DFT results

Within PBE0@PBE, gallium aluminum arsenide (Ga$_{2}$AlAs$_{3}$) (Imm2) (+2% (001) biaxial strain) is found to have a theoretical E$_{gap}$ of 1.99 eV.

potassium manganese chloride (K$_{6}$MnCl$_{8}$) (Fm-3m) was studied in r²SCAN, where its theoretical E$_{gap}$ equals 3.96 eV.

Within r2SCAN+rVV10, ordered SnS$_{0.25}$Se$_{0.75}$ (Pm) is found to have a theoretical E$_{gap}$ of 0.83 eV. Experimentally, SnS0.25Se0.75 (alloy, Pnma) has a band gap of 0.99 eV (77 K).

Within HSE06@PBE, zinc-blende ZnO (+1.6% [111] uniaxial strain) is found to have a theoretical E$_{gap}$ of 2.32 eV. When unstrained ZnO (zinc blende, F-43m) is measured, the band gap is 3.27 eV.